r2SCAN+D3(BJ) run on ZrSnS2Se2 (C2/m) finished: cell volume per atom = 24.8 A^3/atom
DFT-r2SCAN run on MgGa2 (I4/mmm) finished: cell volume per atom = 18.4 A^3/atom; vs observed: MgGa2 (P63/mmc): volume = 19.01 Å³/atom (diffraction)
DFT-r2SCAN run on Ti2PtAl3 (Cmmm) finished: cell volume per atom = 15.3 A^3/atom
PET-MAD-S 1.6 (machine-learned potential) run on Na4SnSe4 (P-421c) finished: cell volume per atom = 27.0 A^3/atom
PET-MAD-S 1.6 (machine-learned potential) run on InBNP (Cm) finished: cell volume per atom = 15.8 A^3/atom
DFT-PBEsol run on Y4Au4Si3Ge (Cm) finished: cell volume per atom = 19.9 A^3/atom
DFT-r2SCAN run on HfCoSi (I4/mmm) finished: cell volume per atom = 14.5 A^3/atom
DFT-PBEsol run on PuIr2Si2 (P4/nmm) (remark: not the ground state) finished: cell volume per atom = 16.4 A^3/atom
DFT-r2SCAN run on TiNiCu2 (P21/m) finished: cell volume per atom = 12.4 A^3/atom
EAM (force field) run on hcp Ni (P63/mmc) finished: cell volume per atom = 10.7 A^3/atom; vs observed: Ni (Fm-3m): volume = 10.94 Å³/atom (293 K, diffraction)
DFT-PBEsol run on UWB4 (Cmmm) finished: cell volume per atom = 10.2 A^3/atom
r2SCAN+rVV10 run on Ti2Cr2C3N (R-3m) finished: cell volume per atom = 9.0 A^3/atom
DFT-PBEsol run on Hf6In2N (P-3m1) finished: cell volume per atom = 19.0 A^3/atom
DFT-r2SCAN run on WIrNi4 (F-43m) finished: cell volume per atom = 11.6 A^3/atom
r2SCAN+SOC run on Pd6Pt2ZnCd3 (I4mm) finished: cell volume per atom = 15.7 A^3/atom
SevenNet-0+D3(BJ) (machine-learned potential) run on Mg2GeO4 (Fd-3m) finished: cell volume per atom = 10.2 A^3/atom; vs observed: volume = 10.01 Å³/atom (diffraction)
DFT-PBEsol run on La3O8 (P-31m) finished: cell volume per atom = 16.7 A^3/atom
DFT-r2SCAN run on PuTa2Rh9 (P-3m1) finished: cell volume per atom = 15.0 A^3/atom
DFT-PBEsol run on ZnIn2Se4 (P-42m) finished: cell volume per atom = 26.6 A^3/atom; vs observed: ZnIn2Se4 (I-4): volume = 26.60 Å³/atom (diffraction)
DFT-PBEsol run on BaCa4Te3Se2 (Cm) finished: cell volume per atom = 30.7 A^3/atom
r2SCAN+D3(BJ) run on BaMo2F8 (Immm) (remark: not the ground state) finished: cell volume per atom = 14.4 A^3/atom
SevenNet-l3i5 (machine-learned potential) run on Al2Te3 (Cc) finished: cell volume per atom = 33.1 A^3/atom
DFT-r2SCAN run on La2PdCuGe2 (P-6m2) finished: cell volume per atom = 22.7 A^3/atom
r2SCAN+D3(BJ) run on Zn6SiGe2O12 (P1) finished: cell volume per atom = 12.9 A^3/atom
Stillinger-Weber (force field) run on Cd2ZnSeTe2 (Cm) finished: cell volume per atom = 29.9 A^3/atom
EAM (force field) run on Co4NiCu2 (R-3m) finished: cell volume per atom = 11.3 A^3/atom
DFT-PBEsol run on TlInF3 (I4/mmm) finished: cell volume per atom = 18.5 A^3/atom
DFT-PBEsol run on W3Co2Al3 (P-62m) finished: cell volume per atom = 14.1 A^3/atom
DFT-r2SCAN run on YScNb2O8 (P2) finished: cell volume per atom = 12.0 A^3/atom
DFT-PBEsol run on La2Pd6SnGe (C2/m) finished: cell volume per atom = 20.2 A^3/atom
DFT-PBEsol run on BaEuH2Cl2 (Imma) finished: cell volume per atom = 19.9 A^3/atom
DFT-r2SCAN run on ZrTiGe (P-62m) finished: cell volume per atom = 18.1 A^3/atom